Formula, Symmetry, Case, Functional, Remark, Result, measured
bcc molybdenum, -, -, DFT (PBE), -, average volume per atom 15.8 Å^3/atom, volume = 15.57 Å³/atom (diffraction)
Au2In3Sb, "R3m, #160", -, DFT (PBEsol), -, density of states within about 0.2 eV of the Fermi energy 0.370 states/eV per atom, -
ZrNbSi2, Pmmm, at 5 GPa, DFT (PBE), -, average volume per atom 16.4 Å^3/atom, -
In6P5As, "Pm, #6", +2% biaxial strain in the (001) plane, PET-OMAD-S (machine-learned potential), -, strain energy 8.421 meV atom⁻¹; average in-plane stress (tensile positive) 2.513 GPa, -
Au3In4Sn2, "P-3m1, #164", P-3m1 order with 67% unlike pairs, DFT (PBEsol), -, density of states within about 0.2 eV of the Fermi energy 0.350 states/eV per atom; E − E(P3m1 ordering) 0.325 meV atom⁻¹, -
K3W4O12, "Im-3m, #229", -, DFT (PBE), -, density of states within about 0.4 eV of the Fermi energy 0.176 states/eV per atom, -
NaIn2CrF6, "Fm-3m, #225", -, PBE+U, -, formation enthalpy -2.61 eV atom⁻¹, -
GeC, P3m1, -4.5% biaxial strain in the (0001) plane, DFT (PBEsol), -, lowest zone-center optical phonon frequency (negative if imaginary) 101.1 1/cm, -
GeSi2O6, "C2, #5", -4.5% biaxial strain in the (001) plane, CHGNet 0.3.0 (machine-learned potential), -, average volume per atom 12.9 Å^3/atom, -
Na2TaNbO6, "Fm-3m, #225", -, MACE-MPA-0 (machine-learned potential), -, compression modulus 183 GPa, -
Ir8Ge3Si, "Pmm2, #25", -, MACE-MPA-0 (machine-learned potential), -, lowest zone-center optical phonon frequency (negative if imaginary) -99.25 1/cm, -
Ti2CN, "P4/mmm, #123", +3% biaxial strain in the (001) plane, GFN1-xTB (tight binding), -, average volume per atom 9.9 Å^3/atom, -
FeMn2Pt, "Pmmm, #47", on the lattice of FePd2Pt, DFT (PBEsol), doubtful, density of states within about 0.2 eV of the Fermi energy 1.340 states/eV per atom, -
Ba2NiReO6, "Fm-3m, #225", -, r2SCAN meta-GGA, -, total magnetic moment per atom 0.20 μB per atom, saturation moment per atom = 0.1 μB
magnesium sulphide (MgS), "P4/nmm, #129", at 2 GPa, DFT (PBEsol), -, average volume per atom 18.5 Å^3/atom, MgS (Fm-3m) at ambient pressure: volume = 17.61 Å³/atom (diffraction)
AgInSn, "Cm, #8", -2% biaxial strain in the (010) plane, RPBE, -, density of states within about 0.2 eV of the Fermi energy 0.414 states/eV per atom, -
Co3NiSi4, P21, +4.5% biaxial strain in the (100) plane, DFT (PBE), -, average volume per atom 11.7 Å^3/atom, -
Y3BiO4Se2, "Amm2, #38", +1% biaxial strain in the (010) plane, DFT (PBE), "doubtful: the k-points may have missed a band edge, or a crossing of bands", m_h* (harmonic average over directions) 0.717 m0, -
RuIr, "P4/mmm, #123", +2.25% shear strain between [001] and [110], MACE-MPA-0 (machine-learned potential), -, lowest zone-center optical phonon frequency (negative if imaginary) 116.1 1/cm, -
θ-CuGa2, -, +1.5% uniaxial strain along [110], DFT (PBE), -, "density of states within about 0.2 eV of the Fermi energy 0.275 states/eV per atom; Fermi velocity averaged over the Fermi surface 10.80 10⁵ m/s; strain energy 1.279 meV atom⁻¹; uniaxial stress (+ tensile, − compressive) 1.675 GPa", -
yttrium orthoaluminate (YAlO3), "Pm-3m, #221", on the lattice of LaAlO3, DFT (PBE), -, Hill-averaged shear modulus G_H 107.8 GPa; VRH-averaged elastic modulus E 258.1 GPa; elastic stiffness coefficient c11 260.6 GPa; elastic stiffness coefficient c12 82.92 GPa; elastic stiffness coefficient c44 122.7 GPa, -
MgZn3S4, "P-43m, #215", -0.5% biaxial strain in the (111) plane, DFT (PBE), -, average volume per atom 20.7 Å^3/atom, -
Sc3GaO6, "R3, #146", -, DFT-LDA, -, average volume per atom 10.8 Å^3/atom, -
Ge9Si, "I-4m2, #119", -2.4% biaxial strain in the (001) plane, r2SCAN meta-GGA, -, perpendicular strain ε_⊥ along the (001) normal 1.686 %, -
IrO2, P42/mnm, -2% uniaxial strain along [110], PET-OMat-S (machine-learned potential), -, "strain energy 5.660 meV atom⁻¹; uniaxial stress (+ tensile, − compressive) -8.486 GPa", -
MgZn5O6, R3, -2% biaxial strain in the (0001) plane, DFT (PBE), -, effective mass of electrons 0.19 m0, -
LaRhSi3, "I4mm, #107", -, DFT (PBE), -, density of states within about 0.2 eV of the Fermi energy 0.356 states/eV per atom, -
TbCoIrGe2, "P4/nmm, #129", -, DFT (PBE), -, unit-cell edge length a 4.127 Å; unit cell dimension c 10.14 Å, -
CuPt-ordered Ga2PAs, R3m, -, DFT (PBE), -, average volume per atom 22.2 Å^3/atom, -
Zr2Se3S, "Cm, #8", -, SevenNet-l3i5+D3(BJ) (machine-learned potential), -, formation enthalpy -1.39 eV atom⁻¹, -
Al8C3Sn3, "C2/m, #12", at 2.5 GPa, DFT (PBEsol), -, average volume per atom 16.8 Å^3/atom, -
AlSbSeTe2, R3m, -, rev-vdW-DF2, doubtful, density of states within about 0.2 eV of the Fermi energy 0.033 states/eV per atom, -